DFT results

rhombohedral LaAlO3 | PBE+D3 (remark: doubtful: it includes the strain energy of another functional's geometry) | formation energy -3.43 eV/atom [lab value: formation enthalpy -3588 kJ/mol for La2Al2O6 (298 K)]
HfTiO4 in Pnc2, no. 30, +2.4% biaxial strain in the (001) plane | LAK | hole mass (harmonic mean over directions) 1.504 m_e
defect chalcopyrite HgGa2Se4 | PBE+D3(BJ) | electron effective mass 0.11 m_e
In2NP in P3m1, no. 156 | MACE-MPA-0 (machine-learned potential) (remark: without LO-TO splitting) | highest zone-center phonon 473 cm-1
GeSi3O8 in C2, no. 5 | optB88-vdW | volume 13.0 Å³/atom
ScInN2 in C2/m, no. 12 | PBEsol | theoretical smallest direct gap 1.126 eV
In6P5Sb in Cm, no. 8, +1% uniaxial strain along [100], other dimensions held | PBEsol | energy relative to the unstrained cell 0.757 meV/atom | uniaxial stress, positive in tension 0.897 GPa
Sn3Se2O4 in C2 | PBE | formation energy -0.90 eV/atom
Ta2W2MoN5 in P3m1, no. 156 | PBE (remark: doubtful: it includes the strain energy of another functional's geometry) | formation energy -0.53 eV/atom
YNbO4 in P2/c, no. 13, -2% biaxial strain in the (010) plane | PBEsol | lowest optical phonon at the zone centre (negative if imaginary) 144.2 cm⁻¹ | mean electronic relative permittivity 5.001 | long-wavelength refractive index (mean over directions) 2.236
RuCu in P4/mmm | revPBE | formation energy 0.37 eV/atom
Sn2SSe in R-3m, no. 166, on the lattice of Pb2SSe | r2SCAN+rVV10 (remark: without LO-TO splitting) | highest zone-center phonon 167 cm-1
CaRu2HfO6 in R32 | SevenNet-l3i5 (machine-learned potential) | volume 11.4 Å³/atom
Al3In5O12 in P1, no. 1 | PBE | formation energy -2.03 eV/atom
cristobalite-type BAsO4 in I-4, no. 82, +1.5% biaxial strain in the (001) plane | PBEsol | volume 11.8 Å³/atom [lab value: unstrained BAsO4 (I-4): volume 11.26 Å³/atom (diffraction)]
berlinite (AlPO4) in P3121 | PBEsol | lattice constant a 4.979 Å | lattice constant c 11.04 Å | density 2.563 g/cm³ | mean distance to the nearest neighbour 1.579 Å | shortest distance from Al to its first shell of neighbours 1.754 Å | longest distance from Al to its first shell of neighbours 1.760 Å [lab value: a = 4.942, c = 10.97 Å (berlinite, α-quartz type), density 2.56 g/cm³ (trigonal, single crystal, 298 K)]
C in Fd-3m | RPBE | theoretical smallest direct gap 5.545 eV [lab value: smallest direct gap 7.4 eV (diamond, single crystal, 300 K, type IIa, optical)]
Ba2ScTaO6 in P4/mmm, no. 123 | PBE | lowest optical phonon at the zone centre (negative if imaginary) -115.4 cm⁻¹
SnO2 in Fd-3m, no. 227 | PBE | static dielectric constant 7.5 [lab value: SnO2 (cassiterite, P42/mnm): static permittivity 13 (natural mineral, dielectric-liquid separation method)]
V2Fe21P6 in Fm-3m, no. 225 | PBE | volume 11.6 Å³/atom
AlBAs2, sheet | PBEsol | mean distance to the nearest neighbour 2.055 Å | height between the outermost atoms 0.000 Å | lattice constant a 3.644 Å | lattice constant b 6.582 Å | mean distance from the As site to its first shell of neighbours 2.007 Å
HfSi2GeO8 in Pm, no. 6 | PBEsol | formation energy -2.57 eV/atom
SnC in P63mc, no. 186, -1.6% uniaxial strain along [1-100] | PET-MAD-S 1.6 (machine-learned potential) | energy relative to the unstrained cell 2.908 meV/atom | uniaxial stress, positive in tension -3.621 GPa
MgS in P63mc, no. 186, +3% biaxial strain in the (0001) plane, other dimensions held | r2SCAN+D4 | electron effective mass 0.27 m_e
K2NiAs2 in Cmcm, no. 63 | LDA | lattice constant a 6.379 Å | lattice constant b 13.55 Å | lattice constant c 5.611 Å | density 3.927 g/cm³ | mean distance to the nearest neighbour 2.672 Å [lab value: a = 6.606, b = 13.867, c = 5.745 Å (diffraction, on the paper's own axes)]
TaVS5 in Pm | SCAN (remark: doubtful: it includes the strain energy of another functional's geometry) | formation energy -0.60 eV/atom
Ge2C3 in R3m, no. 160, on the lattice of Si2C3 | LDA | density of states within about 0.2 eV of the Fermi level 0.129 states/eV per atom
CsBa2AsCl2 in P-6m2, no. 187, +2.25% uniaxial strain along [11-20] | PBE (remark: without LO-TO splitting) | highest zone-center phonon 158 cm-1
wurtzite SiGe in P63mc | PW91 (remark: doubtful: it includes the strain energy of another functional's geometry) | energy relative to the P3m1 structure 13.11 meV/atom
lonsdaleite Ge | GFN1-xTB (tight binding) | volume 24.3 Å³/atom [lab value: Ge (Fd-3m): volume 22.63 Å³/atom (298 K, diffraction)]
ZrTi2N3 in Cmcm, no. 63 | PBEsol | density 6.179 g/cm³ | mean distance to the nearest neighbour 2.116 Å | lattice constant a 4.351 Å | lattice constant b 12.99 Å | lattice constant c 4.354 Å
MnP-type NiSi | SCAN (remark: doubtful: it includes the strain energy of another functional's geometry) | energy relative to the P213 structure -92.68 meV/atom